According to TASK, C6H8P2 (P2_1/c) has a directional harmonic mean hole mass ⟨1/mh*⟩⁻¹ of 0.572 m_e.

According to BEEF-vdW, CCl3F3Ge (C2/m) (remark: doubtful) has a directional harmonic mean hole mass ⟨1/mh*⟩⁻¹ of 3.351 m_e.

At the r2SCAN level, coesite (SiO2) (C2/c) shows a directional harmonic mean hole mass ⟨1/mh*⟩⁻¹ of 3.487 m_e.

At the PBEsol level, LiCuS (Cmcm) shows a directional harmonic mean hole mass ⟨1/mh*⟩⁻¹ of 0.305 m_e.

According to PBEsol, SrSn5Te6 (C2/m) (remark: doubtful: the gap is so narrow that the bands may be inverted) has a directional harmonic mean hole mass ⟨1/mh*⟩⁻¹ of 0.087 m_e.

According to LMBJ, CaZnCdSO6 (R3) (remark: doubtful) has a directional harmonic mean hole mass ⟨1/mh*⟩⁻¹ of 6.438 m_e.

According to r2SCAN, BaSrRhH5 (Imm2) (-1.2% [100] uniaxial strain) (remark: doubtful) has a directional harmonic mean hole mass ⟨1/mh*⟩⁻¹ of 1.876 m_e.

At the r2SCAN level, Mg2Pb3S3Se2 (Imm2) (-1% biaxial strain in the (001) plane) shows a directional harmonic mean hole mass ⟨1/mh*⟩⁻¹ of 0.253 m_e, a strain energy per atom of 1.745 meV/atom and a half-trace of the in-plane stress tensor (compression negative) of -1.130 GPa.

At the PBEsol level, W3Se3S2Te (Cm) (applied [100]–[010] shear of +6.75%) shows a directional harmonic mean hole mass ⟨1/mh*⟩⁻¹ of 0.901 m_e.

At the HSE06 level, Li2Ti7Nb6O30 (P3) (uniaxial [1-100] strain of -4.5%, laterally clamped) (remark: doubtful) shows a directional harmonic mean hole mass ⟨1/mh*⟩⁻¹ of 2.859 m_e.

According to rev-vdW-DF2, AlGeTe3 (P-31m) has a directional harmonic mean hole mass ⟨1/mh*⟩⁻¹ of 0.309 m_e.

According to LDA, CS2 (P4_2/mnm) (pressurized to 1.5 GPa) (remark: doubtful) has a directional harmonic mean hole mass ⟨1/mh*⟩⁻¹ of 0.689 m_e.

According to mBJ, Pb2ZnO2Cl2 (C2/m) has a directional harmonic mean hole mass ⟨1/mh*⟩⁻¹ of 1.338 m_e.

According to r2SCAN, MgCr3VSe8 (R3m) (remark: doubtful: the gap is so narrow that the bands may be inverted) has a directional harmonic mean hole mass ⟨1/mh*⟩⁻¹ of 0.763 m_e.

At the GLLB-SC level, β-CuCNS (P6_3mc) (-0.8% [1-100] uniaxial strain) shows a directional harmonic mean hole mass ⟨1/mh*⟩⁻¹ of 0.729 m_e.

According to r²SCAN+rVV10, ordered SrTa0.5Nb0.5NO2 (P4cc) (pressurized to 5 GPa) (remark: doubtful) has a directional harmonic mean hole mass ⟨1/mh*⟩⁻¹ of 0.502 m_e.

According to r2SCAN, RbBaP (F-43m) (remark: doubtful) has a directional harmonic mean hole mass ⟨1/mh*⟩⁻¹ of 1.270 m_e.

According to PBEsol, ScBiO3 (Cc) (-0.75% uniaxial strain along [001]) (remark: doubtful) has a directional harmonic mean hole mass ⟨1/mh*⟩⁻¹ of 1.633 m_e.

According to PBEsol, 2H-CuAlO2 (P6_3/mmc) (+0.8% [11-20] uniaxial strain) (remark: doubtful) has a directional harmonic mean hole mass ⟨1/mh*⟩⁻¹ of 7.079 m_e. In experiments on unstrained CuAlO2 (delafossite 3R, R-3m), the hole mass is 0.9 m_e (single crystal, in the basal plane, 300 K, ARPES).

According to LAK, Tl2VSCl5 (I4mm) (on the lattice of Tl2TaSCl5) has a directional harmonic mean hole mass ⟨1/mh*⟩⁻¹ of 2.741 m_e.

At the LDA level, Br3F (Cmc2_1) shows a directional harmonic mean hole mass ⟨1/mh*⟩⁻¹ of 3.196 m_e.

At the HISS level, CH7N7O4 (Pc) (remark: doubtful) shows a directional harmonic mean hole mass ⟨1/mh*⟩⁻¹ of 4.360 m_e.

At the r2SCAN level, CaMoSe4 (I4_1/a) shows a directional harmonic mean hole mass ⟨1/mh*⟩⁻¹ of 0.945 m_e.

According to r2SCAN, Cs2RbIrO6 (Fm-3m) (remark: doubtful) has a directional harmonic mean hole mass ⟨1/mh*⟩⁻¹ of 6.162 m_e.

According to rev-vdW-DF2, SbGa3Se6 (P2_1/m) has a directional harmonic mean hole mass ⟨1/mh*⟩⁻¹ of 0.539 m_e.

According to r²SCAN+rVV10, Pb5HgS3Te3 (P3m1) has a directional harmonic mean hole mass ⟨1/mh*⟩⁻¹ of 0.585 m_e and a median optical transition energy of 2.418 eV.

At the r2SCAN level, MgCdHg2Se4 (R3m) (remark: doubtful: the gap is so narrow that the bands may be inverted) shows a directional harmonic mean hole mass ⟨1/mh*⟩⁻¹ of 0.086 m_e.

According to PBEsol, Ca2GeO4 (Ama2) (keeping the Sr2GeO4 lattice) (remark: doubtful) has a directional harmonic mean hole mass ⟨1/mh*⟩⁻¹ of 1.139 m_e.

According to LDA, C8H12O4 (P-1) (pressurized to 8 GPa) has a directional harmonic mean hole mass ⟨1/mh*⟩⁻¹ of 1.926 m_e.

At the vdW-DF-cx level, PtN2 (Pa-3) (+1.5% [001] uniaxial strain) (remark: doubtful) shows a directional harmonic mean hole mass ⟨1/mh*⟩⁻¹ of 0.261 m_e.

According to LDA, CH4N2O (P2_12_12) (pressurized to 2 GPa) has a directional harmonic mean hole mass ⟨1/mh*⟩⁻¹ of 2.739 m_e.

At the PBEsol level, CsSrCO3F (P-6m2) (remark: doubtful) shows a directional harmonic mean hole mass ⟨1/mh*⟩⁻¹ of 2.020 m_e.